First-principles data

At the DFT (r2SCAN) level, monoclinic Bi14O16(SO2)(SO4)4 (space group C2) shows an atomic volume of 15.4 A^3/atom.

At the DFT (r2SCAN) level, Tm2NiAs2 (space group P63/mmc) shows an atomic volume of 19.7 A^3/atom. As measured, Tm2NiAs2 (P63/mmc) has a volume of 19.85 Å³/atom (diffraction).